C16H8F4I2N2O2 (P-1): theory against experiment

Volume. Calculations give 12.48 Å³/atom with rVV10, 12.67 Å³/atom with r2SCAN+D4, 12.6 Å³/atom with r2SCAN+D3(BJ), 12.35 Å³/atom with r2SCAN+rVV10 and 12.94 Å³/atom with HSE06+D3. Measurements give 12.67 Å³/atom (90 K, diffraction).